DFT results

1. orthorhombic AuInSn (space group Amm2, orthorhombic): PBEsol density of states within about 0.4 eV of the Fermi energy 0.379 states/eV per atom
2. 2H-tantalum disulfide, nanosheet, thickness of 2 layers: PBE+D3(BJ) workfunction 5.92 eV; vs measured: TaS2 (P63/mmc): work function 5.6 eV
3. orthorhombic Fe₄Ni (space group Fmmm, orthorhombic): WC magnetic moment per atom 1.97 μ_B/atom; vs measured: Fe0.8Ni0.2 (alloy): saturation moment per atom 2.22 μB
4. tetragonal NaAgSe (space group P4/nmm, tetragonal), neutral Ag vacancy, 24-atom host supercell: r²SCAN average outward relaxation of the first-neighbor shell around the defect 0.027 Å, largest host-atom relaxation distance 0.273 Å
5. SnGeO4 (space group Cmmm), N substituting for O (next to 2 Ge and 1 Sn), 1 in 16: PBE total spin magnetic moment of the cell 1 μB, largest local magnetic moment (spin contribution) 0.796 μB
6. LuGa₃, slab cut parallel to the (111) plane, thickness ~10 Å, In replacing the outermost Ga atoms: PBE (remark: doubtful) density of states within about 0.2 eV of the Fermi energy 0.472 states/eV per atom
7. trigonal Ni₂In₃ (space group P3̄m1, trigonal), Sn substituting for In (6-fold site), 1/18 substitution: PBE substitution energy E_sub -0.05 eV
8. Fe3Co2Al (space group P4/mmm), (110) surface, 3.9 Å film: PBE magnetic moment per atom 1.89 μ_B/atom
9. trigonal SnGeSi (space group P3m1, trigonal): PBE+D3(BJ) density of states within about 0.4 eV of the Fermi energy 0.067 states/eV per atom
10. cubic Mg₄SnSiO₈ (space group F4̄3m, cubic), neutral antisite Sn on the Mg sublattice, 28-atom host supercell: r²SCAN average outward relaxation of the first-neighbor shell around the defect 0.162 Å, largest host-atom relaxation distance 0.468 Å
11. orthorhombic GeSnSi₂O₈ (space group Pmmm, orthorhombic): rigid-ion Morse (force field) G_VRH 133.6 GPa, polycrystalline Young's modulus (Hill) 345.3 GPa, ω_max(Γ) of the simulation cell 998.6 1/cm, mixing energy relative to GeSi₃O₈ and GeSn₃O₈ in the Pmmm structure 63.35 meV atom⁻¹
12. orthorhombic MgCdZnS₂O (space group Cmc2₁, orthorhombic): r²SCAN (remark: doubtful: it includes the strain energy of another functional's geometry) mixing energy relative to MgCdZnO₃ and MgCdZnS₃ in the Cmc21 structure 8.096 meV atom⁻¹
13. rhombohedral CdHgS₂ (112̄0) surface (space group R3m, rhombohedral), film thickness 6.2 Å: HSE06@PBE E_vac − E_CBM 4.13 eV
14. orthorhombic PbGeSe₂ (space group Pmc2₁, orthorhombic): rVV10 calculated band gap Eg 0.64 eV
15. rhombohedral cadmium metagermanate (112̄0) surface (space group R3̄c, rhombohedral), film thickness 7.9 Å: r²SCAN E_vac − E_CBM 5.29 eV
16. orthorhombic Ba₃SrBi₂ (100) surface (space group Immm, orthorhombic), film thickness 10.6 Å: PBEsol surface formation energy 0.54 J/m2
17. rhombohedral InGaSbAs (112̄0) surface (space group R3m, rhombohedral), film thickness 10.8 Å: LDA E_vac − E_CBM 4.40 eV
18. hexagonal Mg₃ZnIn₂ (space group P6̄2m, hexagonal), neutral H in an interstitial position, vs. pure elements, 36 atoms/cell: RPBE (remark: doubtful: it includes the strain energy of another functional's geometry) formation energy E_f 0.55 eV
19. tetragonal Co₂NiSi₆ (space group I4/mmm, tetragonal): PBEsol density of states within about 0.2 eV of the Fermi energy 0.230 states/eV per atom
20. aluminum nitride, slab cut parallel to the (110) plane, with a thickness of about 11 Å: PBEsol lattice parameter a 3.103 Å, lattice constant b 4.388 Å, mean distance to the closest neighbouring atom 1.856 Å, z_max − z_min of the atomic positions 9.254 Å
21. zirconium nitride bromide, S substituting for Br in a sheet, 12.5% S-doped: PBEsol z_max − z_min of the atomic positions 6.551 Å, average bond length at the dopant site (6 nearest neighbors) 2.837 Å, per-atom area change ΔA/A0 -0.379 %
22. rhombohedral MgZnO₂ (112̄0) surface (space group R3̄m, rhombohedral), film thickness 4.5 Å: PBEsol ionization potential (IP) 4.33 eV
23. trigonal mercury telluride (space group P3₂21, trigonal): PET-OMAD-S (machine-learned potential) V/N 29.9 A^3/atom; vs measured: HgTe (F-43m): volume 33.70 Å³/atom (diffraction)
24. orthorhombic SrZrAl₂Ge₂ (010) surface (space group Imm2, orthorhombic), film thickness 6.4 Å: PBE mean distance to the closest neighbouring atom 2.661 Å, distance between the top and bottom atomic planes of the slab 4.976 Å, shortest interatomic contact 2.430 Å
25. orthorhombic MoSeTe (space group Pnma, orthorhombic), nanosheet, thickness of 3 layers: HSE06 calculated smallest valence-to-conduction band gap at the same k-point 1.588 eV
26. AlB2-type vanadium diboride (112̄0) surface, film thickness 7.5 Å: MACE-MPA-0 (machine-learned potential) surface formation energy 3.38 J/m2
27. orthorhombic HfZr₃CN₃ (space group Amm2, orthorhombic): PBE V/N 12.3 A^3/atom
28. tetragonal Sr₂HfSnO₆ (100) surface (space group I4/m, tetragonal), film thickness 11.3 Å: SevenNet-0 (machine-learned potential) surface formation energy 1.08 J/m2
29. θ-alumina: SevenNet-0 (machine-learned potential) V/N 9.6 A^3/atom; vs measured: volume 9.37 Å³/atom (diffraction)
30. trigonal MgHgZn₂O₄ (112̄0) surface (space group P3m1, trigonal), film thickness 6.7 Å: MACE-MPA-0 (machine-learned potential) surface formation energy 0.66 J/m2
31. rhombohedral TaNbC₂ (112̄0) surface (space group R3̄m, rhombohedral), film thickness 7.9 Å: WC (remark: doubtful: it includes the strain energy of another functional's geometry) surface formation energy 3.63 J/m2
32. PbGe3Se4, sheet: vdW-DF-cx (remark: doubtful) E_vac − E_CBM 3.69 eV